Simulation summary

Heusler AlTaRu2
functional: r2SCAN
bulk modulus: 261 GPa

copper antimony ditelluride (CuSbTe2) (No. 12)
functional: r²SCAN+rVV10
bulk modulus: 34 GPa

ZnGaAsS (R3m)
functional: r2SCAN
bulk modulus: 74 GPa

Ga2Na2SiP4 (No. 113)
functional: r2SCAN
bulk modulus: 64 GPa

TiNiLa2O6 (No. 2)
functional: r2SCAN
bulk modulus: 164 GPa

AuCu3O2 (No. 214)
functional: r²SCAN+U
bulk modulus: 118 GPa

calcium metavanadate (CaV2O6) (No. 12)
functional: r2SCAN
bulk modulus: 34 GPa
experiment: bulk modulus = 49.1 GPa (powder, high-pressure synchrotron X-ray diffraction)

Sn4Co3Ge3 (No. 229)
functional: r2SCAN
bulk modulus: 111 GPa

FeCo2Si6 (Cmcm)
functional: r2SCAN
bulk modulus: 183 GPa

sodium metaborate (NaBO2) (No. 176)
functional: r2SCAN
bulk modulus: 42 GPa

CdTlRbTe3 (No. 9)
functional: r²SCAN+rVV10
bulk modulus: 21 GPa

NaBiTe2 (Fd-3m)
functional: r2SCAN
bulk modulus: 31 GPa

Ag2Li4PoTe2 (No. 164)
functional: r²SCAN+D4
bulk modulus: 34 GPa

RbPd2Te3 (R-3m)
functional: r²SCAN+rVV10
bulk modulus: 26 GPa

MoPb2O4 (No. 114)
functional: r²SCAN+U
bulk modulus: 43 GPa

CsZnVO4·H2O (No. 1)
functional: r2SCAN
bulk modulus: 47 GPa